Calculated properties

DD-RSH-CAM run on β-TeO₃, Si-on-Te substitution, substituted fraction x = 1/8 (remark: doubtful) finished: theoretical maximum gap around the Fermi energy = 1.960 eV, theoretical energy gap between occupied and unoccupied states = 1.960 eV; vs lab value: undoped TeO3 (R-3c): optical gap = 3.1 eV (at an unstated temperature, by diffuse reflectance)
r²SCAN run on Ga₄BAs₄Sb (R3m), neutral Sb-on-As antisite (site 3 of 4), 40-atom supercell, elemental reference states finished: defect formation energy = 0.8 eV
PBEsol run on (110) AlCoIrHf surface (F-43m), t_film = 4.3 Å finished: density of states N(E) averaged over approximately E_F ± 0.2 eV = 0.560 states/eV per atom, largest local magnetic moment (spin contribution) = 0.000 μ_B
AM05 run on double perovskite Cs2NaSbCl6 (Fm-3m), neutral Li interstitial, 30-atom cell finished: net magnetic moment of the simulation cell (spin only) = 1 μ_B, largest local magnetic moment (spin contribution) = 0.707 μ_B